Simulation summary

Task: estimate the GFN1-xTB (tight binding) result for AsIn₆N₅ (P31m, No. 157).
Answer: atomic volume 18.5 Å³ per atom

Task: estimate the DFT-HSE06 result for BaIn₂ (Imma, No. 74) (under biaxial strain of -1.5% in the (001) plane).
Answer: atomic volume 32.0 Å³ per atom

Task: estimate the OFR2 result for Pt3B (P6322).
Answer: atomic volume 13.6 Å³ per atom

Q: What does DFT-HSE06 give for KMnSe2 (I-4m2) (remark: doubtful: it relaxed to a cell whose proportions differ from the given one's by over 8%)?
A: The atomic volume is 27.5 Å³ per atom.

Task: estimate the optB88-vdW result for AuPdSn (I4mm, No. 107).
Answer: atomic volume 19.4 Å³ per atom

Task: estimate the DFT-PBEsol result for CSn (P3m1, No. 156) (under biaxial strain of +2.4% in the (0001) plane).
Answer: atomic volume 16.6 Å³ per atom

Experiment gives AlO3Y (P63/mmc) a volume of 12.34 Å³/atom (diffraction).
Task: estimate the DFT-PBEsol result for AlO₃Y (Pnma, No. 62).
Answer: atomic volume 10.1 Å³ per atom

Q: What does DFT-r2SCAN give for Cd₃Hg₂S₄Te (Imm2, No. 44) (under biaxial strain of +3% in the (100) plane)?
A: The atomic volume is 28.3 Å³ per atom.

Q: What does mBEEF give for AlAs₄BIn₂ (Amm2, No. 38)?
A: The atomic volume is 22.9 Å³ per atom.

Q: What does DFT-HSE06 give for Se₃Ta₂ (P2₁/m, No. 11)?
A: The atomic volume is 20.0 Å³ per atom.

Task: estimate the DFT-PBEsol result for F₆Na₂Pd (P3̄m1, No. 164) (at 5 gigapascals).
Answer: atomic volume 11.2 Å³ per atom

Task: estimate the DFT-PBEsol result for AgAuEu₂Mg₄ (Amm2, No. 38).
Answer: atomic volume 24.1 Å³ per atom

Q: What does DFT-r2SCAN give for Mo₃NbTi₂ (Amm2, No. 38)?
A: The atomic volume is 16.1 Å³ per atom.

Q: What does HISS give for AsAu₄Ca₄P₃ (Fmm2, No. 42)?
A: The atomic volume is 21.5 Å³ per atom.

Q: What does SevenNet-l3i5+D3(BJ) (machine-learned potential) give for BeSTeZn (Pm, No. 6)?
A: The atomic volume is 20.6 Å³ per atom.

Q: What does SevenNet-l3i5 (machine-learned potential) give for PdZn3N (Pm-3m)?
A: The atomic volume is 13.6 Å³ per atom.